DFT results

1. NaGaO2 (Pna21), temperature: 300: Boltzmann equation in the hybrid HSE06 average lattice thermal conductivity at 300 K from the Boltzmann transport equation (HSE06) 9.86 W m⁻¹ K⁻¹, κL along the lowest-κ direction at 300 K (HSE06, BTE) 8.65 W m⁻¹ K⁻¹, κL anisotropy (max/min) at 300 K from the HSE06 phonon BTE 1.24, average phonon linewidth-to-frequency ratio at 300 K from the Boltzmann transport equation with HSE06 1.79 %, ratio of coherences' conductivity κC to total lattice thermal conductivity at 300 K (Boltzmann equation, HSE06) 4.04 %
2. SnTi16Pb14BaO48 (No. 99): r2SCAN bulk modulus K 71 GPa
3. Cu2YO4 (No. 88), temperature: 300: Boltzmann equation in PET-OMat, on a structure that the potential relaxed and DFT didn't relative coherence contribution to the lattice thermal conductivity at 300 K (BTE, machine-learned potential) 3.96 %, MLIP-BTE ratio of four-phonon to total scattering for heat-conducting modes at T = 300 K 3.8 %, Λ50 at 300 K (phonon BTE, MLIP) 42.9 nm, 300 K lattice thermal conductivity (LTC) along a from the Peierls–Boltzmann equation using a machine-learned potential 10.92 W m⁻¹ K⁻¹, κL along b at 300 K (BTE, MLIP) 10.92 W m⁻¹ K⁻¹, c-axis lattice thermal conductivity at 300 K from the Boltzmann transport equation with a machine-learned potential 11.49 W m⁻¹ K⁻¹
4. Ge2SiSe3 (No. 11): r2SCAN+rVV10 rigidity modulus 19 GPa, modulus of elasticity 47 GPa
5. MoCr3O6 (No. 146): r2SCAN mass density 5.72 g cm⁻³, energy relative to the most stable decomposition products 56 meV/atom, cohesive energy 5.56 eV/atom
6. BaAu2SnTe4 (C2221), temperature: 300: HSE06 κL along c at 300 K (HSE06, phonon BTE) 0.28 W m⁻¹ K⁻¹
7. FeSeS (No. 61): HSE06 theoretical energy gap 2.25 eV
8. LiGe (No. 63): r2SCAN average volume per atom 17.0 Å³ per atom; vs experimental value: LiGe (I41/a): volume = 17.23 Å³/atom (293 K, diffraction)
9. bismuth tin oxide (No. 122): SCAN magnetization M 0.00 μB per atom
10. RbKSnSi3As6 (C2/c): r2SCAN formation energy per atom -0.32 eV/atom
11. ordered CaSnTe1.75Se0.25 (No. 107): r2SCAN+rVV10 formation energy per atom -1.12 eV/atom
12. W2TaB (No. 63), (011) surface plane: r2SCAN E_vac − EF 4.87 eV
13. Rh2LiAs (No. 225): a learned potential, on a structure that the potential relaxed and DFT didn't volume of the MLFF-optimized structure without DFT optimization 12.51 Å³ per atom, formation energy from a machine-learning potential on its own relaxed structure without DFT relaxation -0.582 eV/atom, energy relative to competing phases from a machine-learning potential, on a geometry optimized with the potential but not with DFT -58 meV/atom
14. Ni2Be3Si (R-3m): phonons alone in PBEsol, at 300 K 300 K mean free path of conduction electrons 9.9 nm
15. W12Nb2Ti2La8O51 (No. 147): r2SCAN mass density 7.38 g cm⁻³, energy relative to the most stable decomposition products 55 meV/atom, cohesive energy 6.77 eV/atom, DOS(EF) 0.16 per eV per atom
16. W2Sn3O9 (No. 176), element: O: HSE06, with a core hole and no reference average O 1s binding energy (HSE06, core hole) 528.48 eV
17. tristrontium uranate (No. 14): HSE06 theoretical direct gap Eg^dir 4.17 eV
18. Cu4Pr3Ba (No. 187): r2SCAN+rVV10 bulk modulus K 34 GPa
19. Pt2NaSi2 (No. 139): LDA formation energy per atom -0.56 eV/atom
20. Fe2Ru2AlSi3 (Pn-3m): r2SCAN formation energy per atom -0.45 eV/atom
21. Cs2Er2WO12As2 (No. 19): PBE0 (remark: 4f levels left out) theoretical direct gap Eg^dir 6.81 eV
22. Li4MgGa2 (R-3m): r2SCAN formation energy per atom -0.22 eV/atom
23. Sc2Y2Te3Se2S2 (No. 2), temperature: 300: Boltzmann equation in PET-MAD, on a structure that the potential relaxed and DFT didn't relative coherence contribution to the lattice thermal conductivity at 300 K (BTE, machine-learned potential) 6.54 %, MLIP-BTE ratio of four-phonon to total scattering for heat-conducting modes at T = 300 K 7.1 %, Λ50 at 300 K (phonon BTE, MLIP) 14.0 nm, 300 K lattice thermal conductivity (LTC) along a from the Peierls–Boltzmann equation using a machine-learned potential 2.91 W m⁻¹ K⁻¹, κL along b at 300 K (BTE, MLIP) 2.75 W m⁻¹ K⁻¹, c-axis lattice thermal conductivity at 300 K from the Boltzmann transport equation with a machine-learned potential 1.14 W m⁻¹ K⁻¹
24. CuCd (Pm-3m): r2SCAN+rVV10 signed spin polarisation of the current (majority +, minority −) 0.00 %, root mean square Fermi velocity 14.72 10⁵ m/s, min. plasma freq. over all directions 9.50 eV, ρ × λ 8.1 10⁻¹⁶ Ω m², minimum ρλ over the transport axes 8.1 10⁻¹⁶ Ω m², resistivity–mean free path product along the least favorable axis 8.1 10⁻¹⁶ Ω m²